DFT results

1. TaSi5C6 (space group P3m1): LAK theoretical E<sub>g</sub> 0.00 eV
2. Ti<sub>3</sub>HfO<sub>8</sub> (space group C2/m), +0.75% shear strain between [100] and [010]: DFT-LDA theoretical E<sub>g</sub> 1.94 eV
3. Zr4Al3 (space group P6/mmm): LAK theoretical E<sub>g</sub> 0.00 eV [measured: band gap 0 eV (metallic, no gap)]
4. MgZn5STe5 (space group P3m1), on the lattice of CdZn5STe5: HSEsol theoretical E<sub>g</sub> 1.43 eV
5. rutile (titanium(IV) oxide): PBE+U theoretical E<sub>g</sub> 2.04 eV [measured: band gap 3.1 eV (rutile, nominal reported gap)]
6. A15 AuZr<sub>3</sub>: optB88-vdW theoretical E<sub>g</sub> 0.00 eV [measured: band gap 0 eV (a metal, no gap)]
7. SnSi<sub>2</sub>O<sub>6</sub> (space group C2): HSE06@PBE theoretical E<sub>g</sub> 5.06 eV
8. Cu<sub>2</sub>TaZr (space group P4mm): r²SCAN theoretical E<sub>g</sub> 0.00 eV